OFR2 gives the (001) surface of TiCoP (Pnma) (13.5 Å film) a computed band gap Eg of 0.00 eV.
PET-OMAD-S (machine-learned potential) predicts that SnGePb6 (P-42m) has a mean atomic volume of 38.0 Å3/atom.
GGA-PBEsol predicts that a S-on-Te substitution (S_Te) in zinc telluride (3.7% S substitution) has a computed max. energy gap near EF of 1.101 eV and a computed gap between the highest occupied and lowest unoccupied levels of 1.101 eV. Experimentally, undoped ZnTe (F-43m) has a band gap of 2.39 eV (2 K).
HSE12s predicts that YMn2PN (Cmcm, #63) has a maximum site-projected spin moment of 3.565 Bohr magnetons.
GGA-PBEsol gives Zr substituting for Nb in Hf2NbC3 (P-3m1) (1 in 4) a density of states within about 0.4 eV of the Fermi energy of 0.232 states/eV per atom.
r²SCAN+rVV10 predicts that ordered W0.75Mo0.25S1.75Se0.25 (Pm, #6) has a lattice parameter a of 5.518 Å, a lattice constant b of 3.187 Å and a c of 12.58 Å.
r²SCAN predicts that Cs2SnBrI3 (Immm, #71) has a formation energy from the elements of -1.47 eV per atom.
DFT-LDA predicts that a (11-20)-oriented ordered Ga0.25Al0.75P0.25Sb0.75 surface (R3m, #160) (d_slab = 6.4 Å) has a conduction band minimum below the vacuum level of 5.01 eV.
HISS predicts that a neutral Ga antisite on the Al site (Ga_Al) in InGa4AlAs6 (Pm, #6) (cell size N_atoms = 48) has a computed max. energy gap near EF of 1.542 eV and a computed gap between the highest occupied and lowest unoccupied levels of 1.542 eV.
GGA-PBEsol gives K2RuCl4Br2 (I4/mmm) a density of states within about 0.2 eV of the Fermi energy of 0.577 states/eV per atom, a spin polarization near the Fermi level of -99.49 % and a maximum site-projected spin moment of 1.297 Bohr magnetons.
SOGGA predicts that a Mo-on-Ta substitution (Mo_Ta) in half-Heusler TaCoSn (site fraction 1/8) (remark: doubtful) has a total spin magnetic moment of the cell of 0.137 Bohr magnetons and a maximum site-projected spin moment of 0.014 Bohr magnetons.
optB88-vdW predicts that Mn2Co3NiAu2N (Fmm2, #42) (remark: doubtful: it includes the strain energy of another functional's geometry) has a formation energy from the elements of -0.05 eV per atom.